We ran rev-vdW-DF2 on Ta2CTe2 [R-3m] and found that its average volume per atom is 19 Å^3/atom. We ran r2SCAN+D4 on KLa7Pt2Rh2Te6 [P-3m1] and found that its average volume per atom is 31 Å^3/atom. When Pb7Al16CrSe16S16 [P2] is calculated with HSEsol, the average volume per atom is 24 Å^3/atom. We ran HSE06+D3 on Cs4Li3MgSbTe3 [C2/m] and found that its average volume per atom is 33 Å^3/atom. We ran HSE06 on CsTlMgSnO4 [R3] and found that its average volume per atom is 19 Å^3/atom. We ran r²SCAN on AlSi2C2N [Pmn21] and found that its average volume per atom is 10 Å^3/atom. When RbYS2 [R-3m] is calculated with r²SCAN, the average volume per atom is 27 Å^3/atom. Experiment gives it a volume of 26.95 Å³/atom (302 K, diffraction). We ran r²SCAN on Fe8Pt [I4/mmm] and found that its average volume per atom is 12 Å^3/atom. We ran r²SCAN on Sr5LaV2O7N3 [P21] and found that its average volume per atom is 16 Å^3/atom. We ran r²SCAN on Mg2ZnO3 [Cmcm] and found that its average volume per atom is 9 Å^3/atom. When CsNiCuP2 [I-4m2] is calculated with r²SCAN, the average volume per atom is 22 Å^3/atom. When Ti2MoTc2 [R-3m] is calculated with r²SCAN, the average volume per atom is 15 Å^3/atom.